Computed values

diamond cubic Si by DFT-PBE → volume 20 Å³/atom; vs observed: volume = 20.02 Å³/atom (298 K, diffraction)
rhombohedral DyAlO$_{3}$ [R$\bar{3}$c] by MACE-MPA-0 (machine-learned potential) → volume 10 Å³/atom
monoclinic ordered Zn$_{0.125}$Cd$_{0.875}$S$_{0.5}$Se$_{0.375}$Te$_{0.125}$ [Pm] by PET-OMAD-S (machine-learned potential) → volume 26 Å³/atom
orthorhombic ZrSi$_{2}$ [Cmcm] by PET-OMat-S (machine-learned potential) → volume 17 Å³/atom; vs observed: volume = 16.71 Å³/atom (diffraction)
orthorhombic In$_{3}$GaN$_{3}$As [Amm2] by DFT-PBEsol → volume 17 Å³/atom
rhombohedral ordered GaP$_{0.5}$Sb$_{0.5}$ [R$\bar{3}$m] by DFT-PBE → volume 21 Å³/atom
tetragonal ordered PbZr$_{0.5}$Ti$_{0.5}$O$_{3}$ [P4mm] by MACE-MPA-0 (machine-learned potential) → volume 15 Å³/atom
monoclinic PtPdSi$_{2}$ [P2$_{1}$/m] by SevenNet-l3i5 (machine-learned potential) → volume 15 Å³/atom
Cd6TeSSe4 [Cm] by PET-MAD-S 1.6 (machine-learned potential) → volume 29 Å³/atom
tetragonal Sc$_{5}$N$_{4}$P [I4/m] by DFT-PBE → volume 13 Å³/atom
anatase-type SnO$_{2}$ by rigid-ion Morse (force field) → volume 13 Å³/atom; vs observed: SnO2 (P42/mnm): volume = 11.92 Å³/atom (diffraction)
LaSH [P4/nmm] by DFT-r2SCAN → volume 18 Å³/atom
monoclinic Hf$_{2}$VC$_{3}$ [C2/m] by DFT-PBE → volume 11 Å³/atom
rhombohedral ordered Bi$_{2}$Te$_{1.5}$Se$_{1.5}$ [R$\bar{3}$m] by DFT (LDA) → volume 30 Å³/atom
PAsO4 [Pnma] by SevenNet-0+D3(BJ) (machine-learned potential) → volume 13 Å³/atom; vs observed: volume = 12.71 Å³/atom (diffraction)
TaGe2 [P6222] by PET-OMat-S (machine-learned potential) → volume 16 Å³/atom; vs observed: volume = 15.79 Å³/atom (diffraction)
trigonal InGaNAs [P3m1] by PET-OMAD-S (machine-learned potential) → volume 19 Å³/atom
ScAlO3 [C2/m] by rigid-ion Morse (force field) → volume 11 Å³/atom; vs observed: ScAlO3 (Pnma): volume = 9.30 Å³/atom (293 K, diffraction)
D022-TiGa3 [I4/mmm] by DFT-PBE → volume 16 Å³/atom; vs observed: volume = 15.75 Å³/atom (diffraction)
monoclinic ordered Ba$_{0.5}$Sr$_{0.5}$Zr$_{0.5}$Ti$_{0.5}$O$_{3}$ [Pm] by DFT-PBE → volume 14 Å³/atom
trigonal ordered Mg$_{0.5}$Zn$_{0.5}$Te [P3m1] by DFT-PBE → volume 32 Å³/atom
trigonal Te [P3221] by PW91 → volume 35 Å³/atom; vs observed: volume = 34.00 Å³/atom (diffraction)
orthorhombic Cs$_{2}$ZrPAs [Immm] by DFT-PBE → volume 42 Å³/atom
ferroelectric LiNbO3 [R3c] by MACE-MPA-0 (machine-learned potential) → volume 11 Å³/atom; vs observed: volume = 10.62 Å³/atom (293 K, diffraction)
rhombohedral CsBiF$_{4}$ [R$\bar{3}$m] by SevenNet-0 (machine-learned potential) → volume 20 Å³/atom
anatase TiO$_{2}$ [I4$_{1}$/amd] by DFT-PBEsol → volume 11 Å³/atom; vs observed: volume = 11.35 Å³/atom (298 K, diffraction)
BaLa2Cl8 [C2/m] by MACE-MPA-0 (machine-learned potential) → volume 28 Å³/atom
rhombohedral ordered Zn$_{0.5}$Cd$_{0.5}$Ge$_{0.5}$Si$_{0.5}$O$_{3}$ [R3] by DFT-PBEsol → volume 10 Å³/atom
CuInF4 [C2/m] by DFT-PBEsol → volume 14 Å³/atom
monoclinic Cs$_{5}$KZnSe$_{4}$ [Cc] by PET-OMat-S (machine-learned potential) → volume 41 Å³/atom
cubic ZnTe [F$\bar{4}$3m] by PBE+D3(BJ) → volume 28 Å³/atom; vs observed: volume = 28.22 Å³/atom (diffraction)
Pd6SiGe2 [P-6] by PET-OMat-S (machine-learned potential) → volume 15 Å³/atom